Computed values

1. sodium trifluorocuprate perovskite: DFT (r2SCAN) volumetric mass density 4.11 g/cc, energy relative to competing phases -8 meV atom⁻¹, cohesive energy of the solid 3.83 eV per atom
2. trigonal K8Sr2Re3O24As3 (P3, No. 143): hybrid DFT (HSE06) volume per atom 19.4 A^3/atom
3. Cr5Al2Si (I4/mcm): DFT (r2SCAN) shear modulus 74 GPa, elastic modulus 173 GPa
4. Sc3Rh3SiS2 (P-62m): DFT (r2SCAN) volumetric mass density 6.55 g/cc, energy relative to competing phases 184 meV atom⁻¹, cohesive energy of the solid 5.66 eV per atom, D(EF) 0.50 per eV per atom
5. monoclinic Hf3YN5 (Cm, No. 8): DFT (r2SCAN) calculated band gap 1.36 eV
6. Tl6Ba6Hf4IrTa7O36 (P3m1): DFT (r2SCAN) volumetric mass density 9.67 g/cc, energy relative to competing phases 29 meV atom⁻¹, cohesive energy of the solid 6.47 eV per atom
7. MgBe2H6 (P21/c): DFT (r2SCAN) theoretical gravimetric H2 release capacity 12.50 %
8. orthorhombic CoSc2P (Amm2, No. 38): DFT (r2SCAN) maximum local magnetic moment 1.23 μ_B, volume magnetization μ0M 0.00 T, magnitude of the spin polarisation P at the Fermi energy 0.00 %, lowest energy among non-FM spin configurations, referenced to FM -16 meV per magnetic atom
9. tetragonal barium titanium oxide (P4mm, No. 99): G0W0 with the Bethe-Salpeter equation (from r²SCAN) lowest zero-momentum exciton energy EX (G0W0/BSE) 3.69 eV, calculated exciton binding energy included in the optical gap 0.32 eV
10. rhombohedral VNi3O5 (R-3m, No. 166): r²SCAN+U volumetric mass density 5.67 g/cc, energy relative to competing phases 24 meV atom⁻¹
11. tetragonal NiCoFe2 (P4/mmm, No. 123), (1 0 2) surface plane: DFT (r2SCAN) E_surf 2.18 J/m²
12. FeVO3 (R3c): a study of an altermagnet's splitting in HSE06 (with r²SCAN+U's k-mesh correction) (remark: from a coarse k-mesh) HSE06 mean altermagnetic band splitting 0.046 eV
13. BaAl2Ge (Cmcm): DFT (r2SCAN) magnetic moment 0.00 μ_B/atom
14. trigonal Hg2CuPtPd2 (P3m1, No. 156), (11-20) surface plane: DFT (r2SCAN) work function φ 4.77 eV
15. orthorhombic Mn3Sc2Ge (Ama2, No. 40): DFT (r2SCAN) B0 73 GPa
16. Ti4AlN3 MAX phase, (10-10) surface plane: DFT (r2SCAN) E_surf 1.92 J/m²
17. rhombohedral Pb2SbBr (R-3m, No. 166), (0001) surface plane: r²SCAN+rVV10 ionization potential (IP) 4.67 eV
18. Mn2SiO4 (Pnma), (100) surface: r²SCAN+U E_surf 0.84 J/m²
19. orthorhombic Fe5V12B2 (Cmmm, No. 65): DFT (PBEsol) (remark: the magnetic order is undecided) magnetic moment 0.11 μ_B/atom
20. monoclinic La3As4 (P2_1/m, No. 11): r²SCAN+rVV10 volume per atom 27.8 A^3/atom
21. TiNb3Te2Se4 (C2221): DFT (r2SCAN) volume per atom 22.3 A^3/atom
22. tetragonal In2Zn3O4 (I-4m2, No. 119): DFT (r2SCAN) formation energy -1.34 eV per atom
23. β-calcium chromite: r²SCAN+U volume per atom 10.2 A^3/atom; vs experimental value: volume = 10.23 Å³/atom (diffraction)
24. tetragonal TiScCN (P4/mmm, No. 123): DFT (r2SCAN) magnetic moment 0.00 μ_B/atom